Calculated properties

crystal	symmetry	case	theory	remark	result	observed
GeSb4S7	P-3m1	Ag substituting for Ge, 1 in 4	DFT (LDA)	doubtful: it includes the strain energy of another functional's geometry	substitutional energy 0.6 eV	-
Y₄Zn₃In	R-3m, #166	-	DFT-r2SCAN	-	D(E) averaged from about 0.4 eV below to about 0.4 eV above E_F 0.696 states/eV per atom	-
Sb₃Te₂	R-3m, #166	(11-20) slab, thickness t = 10.5 Å	DFT (LDA)	-	work function 4.9 eV	-
ordered Ca₂AgIn₀.₅Ga₀.₅	R-3m, #166	(11-20) slab, thickness t = 10.4 Å	DFT (LDA)	doubtful: it includes the strain energy of another functional's geometry	surface energy γ 0.9 J/m2	-
Zn2PN3	Cm	-	mBJ	-	theoretical largest E_g near the Fermi energy 3.846 eV; theoretical ε(lowest unoccupied) − ε(highest occupied) 3.846 eV	Zn2PN3 (Cmc21): band gap = 3.8 eV (powder, 295 K, diffuse reflectance)
Mg₂LaPt₂	P4/mmm, #123	neutral Mg vacancy (V(Mg)), 30-atom host supercell, chemical potentials taken from the elemental phases	DFT-HSE06	doubtful: it includes the strain energy of another functional's geometry	energy of formation 1.5 eV	-
Li₂PtO₃	C2/m, #12	-	DFT-PBEsol	doubtful	m_h* (harmonic average over directions) 2.317 mₑ	-
Sc₂BiO	P4/nmm, #129	(100) slab, thickness t = 10.5 Å	r2SCAN+rVV10	-	work function 3.3 eV	-
HfZrMoZn	F-43m	(110) surface, 4.7 Å film	r2SCAN+SOC	-	work function 4.1 eV	-
Mg₂Cd₃HgTe₆	P-4m2, #115	Be replacing Mg (Be(Mg)), 1 in every 8 substituted	r2SCAN+rVV10	-	substitutional energy 1.4 eV	-
Hf₅Te₄	I4/m, #87	La replacing Hf (La(Hf)) (13-fold site), with 20% lanthanum	r2SCAN+SOC	-	D(E) averaged from about 0.4 eV below to about 0.4 eV above E_F 0.740 states/eV per atom	-
MgCdCu₃Si	P6₃mc, #186	-	DFT-r2SCAN	-	D_calc 6.914 g/cm3; average nearest-neighbor distance 2.565 Å; a 5.022 Å; lattice parameter c 7.817 Å; average distance from Mg to its 16 nearest neighbors 2.930 Å; average distance from Cd to its 16 nearest neighbors 2.931 Å	-
Ti₄RhAg	P4/mmm, #123	(110) slab, thickness t = 6.4 Å	DFT-HSE06	-	work function 4.0 eV	-
V₅Ru₆Zn	Cmmm, #65	(010) slab, thickness t = 12.6 Å	DFT-PBEsol	-	work function 4.9 eV	-
CaHOAt	C2/m, #12	(010) slab, thickness t = 6.2 Å	DFT-HSE06	-	electron affinity (EA) 2.0 eV	-
Ga₂BN₂P	Imm2, #44	(100) slab, thickness t = 6.4 Å	HISS	-	theoretical minimum vertical band gap 3.260 eV	-